Task: estimate the r2SCAN+rVV10 result for ScAgZnAl in F-43m (+1% (001) biaxial strain) (remark: doubtful: the average over energy may be far from the value at the Fermi level itself, and can even change the other way).
Answer: density of states within about 0.2 eV of the Fermi level 0.286 states/eV per atom

Q: What does PBEsol+U give for CoSnCl₅F in P1 (at 0.5 GPa)?
A: The theoretical band gap is 2.03 eV.

Task: estimate the GGA-PBEsol result for Ga₂AsSb in P3m1 (uniaxial strain ∥ [11-20]: -1.2%) (remark: without LO-TO splitting).
Answer: highest zone-center phonon frequency 254 cm-1

Q: What does r²SCAN give for orthorhombic LaScO₃ in Pnma (-0.8% (001) biaxial strain)?
A: The lattice constant a is 5.749 Å, the lattice constant b is 8.032 Å, the lattice constant c is 5.715 Å, the density is 5.835 g/cm³, the mean distance to the nearest neighbour is 2.152 Å and the shortest distance from Sc to its first shell of neighbours is 2.093 Å.
Experimentally, LaScO3 (Pnma) has a = 5.794, b = 8.095, c = 5.678 Å (295 K, on the paper's own axes). Experimentally, unstrained LaScO3 (perovskite, Pnma) has a density of 5.786 g/cm³ (from unit-cell volume).

Task: estimate the r2SCAN+rVV10 result for calcium ferrite-type SrIn₂O₄ (uniaxial strain ∥ [001]: -1.2%).
Answer: energy relative to the unstrained cell 1.168 meV/atom and uniaxial stress, positive in tension -2.321 GPa

Q: What does GGA-PBEsol give for NaInSi in P4/nmm (fixed NaAlSi cell)?
A: The mean distance to the nearest neighbour is 2.764 Å and the mean distance from the In site to its 4 nearest neighbours is 2.702 Å.

Task: estimate the OFR2 result for Pd₃MgIn₂ in P-3m1.
Answer: formation energy -0.62 eV/atom

Q: What does GGA-PBEsol give for NbZn2Ag in P4/mmm (on the lattice of NbAu2Ag)?
A: The resistivity from phonons at 300 K (in the basal plane) is 16.44 μΩ cm, the resistivity from phonons at 300 K (along c) is 29.82 μΩ cm, the electron-phonon coupling constant λ is 0.481 and the electrons' mean free path at 300 K is 6.595 nm.

Q: What does GGA-PBEsol give for Mo₂GaC MAX phase in P6₃/mmc (uniaxial strain ∥ [1-100]: -1%)?
A: The volume is 12.9 Å³/atom.

Task: estimate the AM05 result for Hf₅Cr in Cmmm (remark: doubtful: it includes the strain energy of another functional's geometry).
Answer: formation energy 0.11 eV/atom

Q: What does WC give for epsilon-TiO (+4.5% biaxial (0001) strain at constant perpendicular cell length)?
A: The density of states within about 0.2 eV of the Fermi level is 0.179 states/eV per atom.

Q: What does HSE give for Ta₂Nb₂MoP₅ in P-6m2?
A: The density of states within about 0.2 eV of the Fermi level is 0.204 states/eV per atom.

Task: estimate the SevenNet-l3i5 (machine-learned potential) result for CdGeN2 in I-42d.
Answer: lowest optical phonon at the zone centre (negative if imaginary) 112.5 cm⁻¹

Q: What does B1WC give for Zn₂Si₂Sb₃As in C2 (remark: doubtful: the k-points may have missed a band edge, or a crossing of bands)?
A: The theoretical band gap is 1.25 eV.

Task: estimate the GGA-PBEsol result for Ag₄Pt₂GaSi in P-6m2 (fixed Mg₄Pt₂GaSi cell).
Answer: resistivity from phonons at 300 K (in the basal plane) 30.04 μΩ cm, resistivity from phonons at 300 K (along c) 86.13 μΩ cm, electron-phonon coupling constant λ 1.335 and electrons' mean free path at 300 K 3.063 nm

Task: estimate the r²SCAN result for SrCuN in P4₂/mmc.
Answer: lowest optical phonon at the zone centre (negative if imaginary) 116.6 cm⁻¹

Q: What does GGA-PBEsol give for Co₂NiIn₂ in R3m?
A: The lowest optical phonon at the zone centre (negative if imaginary) is 100.1 cm⁻¹.

Task: estimate the r²SCAN result for Sn₃SiGe₄ in Cm (uniaxial strain ∥ [001]: +1.5%).
Answer: theoretical band gap 0.00 eV

Q: What does SCAN give for KAgCu₂Br₄ in I222?
A: The volume is 27.9 Å³/atom.

Task: estimate the r2SCAN+SOC result for BaPbS₂ in Pm.
Answer: theoretical smallest direct gap 1.042 eV

Task: estimate the GGA-PBEsol result for Au₂InGaS₄ in I-4 (remark: without LO-TO splitting).
Answer: highest zone-center phonon frequency 328 cm-1

Task: estimate the PET-OMat-S+D3(BJ) (machine-learned potential) result for Sc₂InGaN₄ in R-3m.
Answer: formation energy -1.04 eV/atom

Q: What does GGA-PBEsol give for InScAl3N5 in R3m (-1.2% uniaxial strain along [0001])?
A: The lowest optical phonon at the zone centre (negative if imaginary) is 66.90 cm⁻¹, the mean electronic relative permittivity is 5.759, the long-wavelength refractive index (mean over directions) is 2.400 and the birefringence (extraordinary less ordinary index) is -0.047.

Task: estimate the GGA-PBEsol result for Co₃Pt₃Ni₂ in Fmmm.
Answer: density of states within about 0.4 eV of the Fermi level 1.227 states/eV per atom, spin polarisation near the Fermi level -57.24 %, shear modulus (Hill average) 118.3 GPa, Young's modulus (Hill average) 306.0 GPa, highest zone-centre vibration of the computed cell 269.8 cm⁻¹ and largest spin moment on one atom 1.938 μB

Task: estimate the M08-HX result for ZrRhAs in F-43m.
Answer: theoretical band gap 3.41 eV

Q: What does r²SCAN give for Ti₃ReNi₂ in P4/mmm (uniaxial strain ∥ [100]: -3%)?
A: The theoretical band gap is 0.00 eV.

Q: What does HSE give for LaTiPt2Ge2 in P-3m1?
A: The volume is 19.0 Å³/atom.

Task: estimate the GGA-PBEsol result for WO₂ in Fm-3m (at 5 GPa).
Answer: lowest optical phonon at the zone centre (negative if imaginary) -144.3 cm⁻¹

Task: estimate the r²SCAN result for HfAl₂Si in I-4m2.
Answer: resistivity times mean free path, ρλ (along c) 32.95 10⁻¹⁶ Ω m²

Q: What does PET-OMAD-S+D3(BJ) (machine-learned potential) give for Ag₂GaAlO₄ in P-6m2?
A: The lowest optical phonon at the zone centre (negative if imaginary) is 19.07 cm⁻¹, the mean lattice thermal conductivity at 300 K is 27.25 W/(m K), the lattice thermal conductivity across the c axis at 300 K is 30.01 W/(m K), the lattice thermal conductivity along the c axis at 300 K is 21.72 W/(m K) and the mean lattice thermal conductivity at 300 K with a single isotope of each element is 27.61 W/(m K).

Task: estimate the GGA-PBEsol result for MgZn₂F₆ in P-31m.
Answer: mean electron effective mass 0.48 m_e

Task: estimate the r²SCAN result for ErSc₃In₂N₆ in P3m1.
Answer: net magnetic moment 0.25 μB/atom